At the HSE06+D3 level, C20H16Br2 in P-1 shows a computed band gap of 4.2 eV.
At the HSE06 level, Zn4MgSTe4 in I-4m2 (+1.5% uniaxial strain parallel to [110]) shows a computed band gap of 2.2 eV.
According to rev-vdW-DF2, BAl3Sb2As2 in Cmm2 has a computed band gap of 0.0 eV.
According to HSE06, intermetallic Y5Cu4Al in P4/mmm has a computed band gap of 0.0 eV.
According to PBEsol, Mg2Ge2P3As in Pm (-1% uniaxial strain along [001]) has a computed band gap of 0.0 eV.
According to MS0, the yttrium tin carbide Y2SnC in P63/mmc has a computed band gap of 0.0 eV.
At the GW (G0W0@PBE) level, ScGa2AlN4 in Pm shows a computed band gap of 3.9 eV.
According to vdW-DF2, CoInGe in P4/nmm has a computed band gap of 0.0 eV.
At the B1WC level, hexagonal GaP (applied [1-100]–[0001] shear of +4.5%) shows a computed band gap of 2.1 eV. As measured, GaP (wurtzite, P63mc) has a band gap of 2.13 eV (nanostructure, 4 K).
At the rMS-RPBEl level, the tantalum molybdenum nitride Ta3MoN2 in P3m1 (+1.5% equibiaxial strain in (0001)) shows a computed band gap of 0.0 eV.
At the SCAN level, the vanadium boride VB2 in R-3m (lattice parameters set to CrB2 values) shows a computed band gap of 0.0 eV. As measured, unstrained VB2 (P6/mmm) has a band gap of 0 eV (a metal, no gap).
At the B3PW91 level, Mo2SSe3 in Pmm2 shows a computed band gap of 1.9 eV.
According to GW (G0W0@HSE06), the yttrium scandium copper telluride YScCu2Te4 in P2/m has a computed band gap of 1.0 eV.
At the PBEsol level, intermetallic Co6Sn5Al in Cmmm (ferromagnetic configuration) shows a computed band gap of 0.0 eV.
According to PBEsol, intermetallic Au2Cu in Fmmm (I4mm site ordering) has a computed band gap of 0.0 eV.
According to HSE06, CuC2N3 in Pnma (+2% biaxial strain in the (001) plane) (remark: doubtful: it relaxed to a cell whose proportions differ from the given one's by over 8%) has a computed band gap of 4.7 eV.
According to HSE06, Co5Ni7 in Cmmm has a computed band gap of 0.0 eV.
At the HSEsol level, Zn2Cd2SeTe3 in Fmm2 (Fmm2 site ordering) shows a computed band gap of 1.5 eV.
According to TPSSh, the beryllium arsenide BeAs2 in C2/c (+1.6% biaxial strain parallel to (001), zero out-of-plane strain) has a computed band gap of 1.0 eV.
According to HSE06, the hafnium cobalt nitride Hf2CoN2 in I4/mmm has a computed band gap of 0.0 eV.
At the SCAN+rVV10 level, 4H-NbSe2 in P-6m2 shows a computed band gap of 0.0 eV. Experiment gives NbSe2 (P-6m2) a band gap of 0 eV (a metal, no gap).
According to r2SCAN, the iron titanium oxide FeTiO3 in Pnma (lattice parameters set to CdTiO3 values) (remark: doubtful: the gap is so narrow that the bands may be crossed or inverted) has a computed band gap of 0.1 eV.
At the HISS level, SnTiS2Se2 in C2/m (+1.6% equibiaxial strain in (100)) shows a computed band gap of 0.0 eV.
At the r2SCAN level, the scandium bismuth nitride Sc3BiN in Pm-3m (lattice parameters set to Sc3InN values) shows a computed band gap of 0.0 eV.